Computed values

| compound | symmetry | system | theory | remark | result | measured |
|---|---|---|---|---|---|---|
| ZrNb2N3 | P-3m1 | - | LDA | - | DOS near EF (about ±0.2 eV) 0.420 states/eV per atom | - |
| B₂NAs | P6̄m2, hexagonal | lattice parameters set to B₂NP values | rev-vdW-DF2 | without LO-TO splitting | ω_max(Γ) 1373 cm⁻¹ | - |
| Mo2SSe3 | P-3m1 | -1.6% biaxial strain in the (0001) plane | PET-OMat-S+D3(BJ) (machine-learned potential) | - | strain-induced change in total energy 6.941 meV atom⁻¹; mean in-plane stress (negative in compression) -3.724 GPa | - |
| wurtzite CuI | - | - | r²SCAN | - | volume per atom 27.3 Å3/atom | volume = 28.51 Å³/atom (diffraction) |
| Si | C2/m, monoclinic | - | PBEsol | - | volume per atom 20.8 Å3/atom | Si (Fd-3m): volume = 20.02 Å³/atom (300 K, diffraction) |
| h-ScN | P6₃/mmc, hexagonal | - | LDA | - | volume per atom 12.9 Å3/atom | ScN (Fm-3m): volume = 10.94 Å³/atom (diffraction) |
| Ti4NbN5 | C2/m | +2% uniaxial strain along [100], other dimensions held | GFN1-xTB (tight binding) | - | strain-induced change in total energy 4.047 meV atom⁻¹; uniaxial stress (tension positive) 7.170 GPa | - |
| Sr2PbHf3O9 | P4/mmm | at 4 GPa | PBE | - | computed energy band gap 3.16 eV | - |
| HfSSe | - | two-dimensional crystal, +3.2% uniaxial strain along the shortest lattice vector | HSE06@PBE | - | computed energy band gap 1.59 eV | - |
| Bi₂O₂Se | I4/mmm, tetragonal | applied [100]–[001] shear of +4.5% | PBE | - | strain-induced change in total energy 1.308 meV atom⁻¹; shearing stress (τ) 0.513 GPa | - |
| Cs3VGe2O7 | C2/c | - | PBE+U | - | largest local magnetic moment (spin contribution) 1.870 μ_B | - |
| ReW₃Se₈ | Pmm2, orthorhombic | - | rev-vdW-DF2 | - | enthalpy of formation -0.41 eV atom⁻¹ | - |